Simulation summary

Task: estimate the WC result for WTaS₃Se in P3m1.
Answer: density of states N(E) averaged over approximately EF ± 0.2 eV 0.433 states/eV per atom

Task: estimate the WC result for MgS₃ in P4̄2₁m.
Answer: formation energy -0.58 eV/atom

Q: What does r²SCAN give for Pb₃Ga₅ in C222 (lattice fixed to that of Pb₃Sn₅) (remark: doubtful: a control may not isolate what it is meant to, or may not be quite as described)?
A: The density of states N(E) averaged over approximately EF ± 0.2 eV is 0.510 states/eV per atom.

Task: estimate the PBE+D3(BJ) result for 1T-niobium ditelluride in P3̄m1 (under +2.25% shear between [11̄00] and [0001]).
Answer: average nearest-neighbor distance ⟨dNN⟩ 2.786 Å, minimum first-shell distance around Te 2.786 Å and maximum first-shell bond length around tellurium 2.795 Å

Task: estimate the GFN1-xTB (tight binding) result for rock-salt gallium nitride.
Answer: V/N 11.0 Å^3/atom
In experiments on GaN (P63mc), the volume is 11.52 Å³/atom (diffraction).

Task: estimate the rigid-ion Morse (force field) result for ordered Mg₀.₂₅Zn₀.₇₅O in P3m1 (under biaxial strain of -1% in the (112̄0) plane).
Answer: strain energy 1.002 meV per atom and average in-plane stress (tensile positive) -1.317 GPa

Q: What does r²SCAN give for D022 vanadium trialuminide in I4/mmm (under biaxial strain of +2.4% in the (001) plane)?
A: The computed VBM–CBM gap is 0.00 eV.

Task: estimate the WC result for B2 YZn in Pm3̄m.
Answer: C44 46.90 GPa, νH 0.279, polycrystalline longitudinal sound velocity 4.407 km s⁻¹, S-wave velocity of the polycrystalline material 2.441 km s⁻¹ and elastic Debye temperature θD 290.0 K
Experiment gives YZn (Pm-3m) a C44 of 47.3 GPa (single crystal, single-crystal measurement) and a Debye temperature of 306.8 K (single crystal, from elastic constants, single-crystal elastic constants).

Task: estimate the vdW-DF-C09 result for HfSn₃O₈ in Pmmm.
Answer: hole eff. mass (directional harmonic avg.) 1.555 mₑ

Q: What does rigid-ion Morse (force field) give for tetragonal BaTiO3 in P4mm (+1.6% uniaxial strain along [001]) (remark: doubtful)?
A: The V/N is 12.9 Å^3/atom.
In experiments on unstrained BaTiO3 (P4mm), the volume is 12.86 Å³/atom (diffraction).

Task: estimate the LAK result for Mo₃ReS₅Se₃ in P3m1.
Answer: magnetic moment per atom 0.08 μ_B/atom

Task: estimate the GGA-PBE result for SrLa₂SnO₆ in R32.
Answer: computed VBM–CBM gap 1.61 eV

Q: What does r2SCAN+rVV10 give for PbSiP₂ in P3m1 (remark: doubtful)?
A: The hole eff. mass (directional harmonic avg.) is 0.473 mₑ.

Task: estimate the GGA-PBEsol result for Cu₂HgHfS₄ in I4̄2m.
Answer: conduction-band effective mass 0.49 mₑ

Q: What does MS2 give for LiSbO₂ in R3̄m?
A: The computed VBM–CBM gap is 0.46 eV.

Task: estimate the HSE06@PBE result for InAl₅N₆ in P3m1 (pressurized to 20 GPa).
Answer: computed direct band gap 2.814 eV

Task: estimate the r2SCAN+rVV10 result for TiSn₂S₂Se₄ in P3m1 ([112̄0] axis strained by +2%, remaining dimensions unchanged).
Answer: computed VBM–CBM gap 0.15 eV

Task: estimate the GGA-PBEsol result for AlVN₂H in P6̄m2 (under biaxial strain of -1% in the (0001) plane).
Answer: magnetic moment per atom 0.13 μ_B/atom

Task: estimate the GGA-PBEsol result for ordered Si₀.₅Sn₀.₅ in Cm (uniaxial [010] strain of -3%).
Answer: cell length a 14.04 Å, unit-cell edge length b 4.069 Å, c 6.079 Å, density ρ 4.652 g/cc, average nearest-neighbor distance ⟨dNN⟩ 2.474 Å and minimum first-shell distance around Si 2.346 Å

Q: What does GGA-PBE give for BaCaZr2O6 in P4/mmm (remark: doubtful)?
A: The formation energy is -3.20 eV/atom.

Task: estimate the r²SCAN result for ordered NiSi₀.₂₅Ge₀.₇₅ in Pmn2₁ (uniaxial [001] strain of +1.5%).
Answer: density of states N(E) averaged over approximately EF ± 0.4 eV 0.306 states/eV per atom and axial stress under uniaxial loading (tensile positive) 1.748 GPa

Task: estimate the GGA-PBE result for Ni₇Zn₃Ga₄ in R3.
Answer: formation energy -0.30 eV/atom

Task: estimate the PBE+D3 result for ordered Si₁.₅Ge₀.₅C in Imm2.
Answer: density of states N(E) averaged over approximately EF ± 0.2 eV 0.131 states/eV per atom

Task: estimate the GGA-PBE result for La₂AuAgAl₆ in P4mm (uniaxial [010] strain of +2%).
Answer: density of states N(E) averaged over approximately EF ± 0.2 eV 0.270 states/eV per atom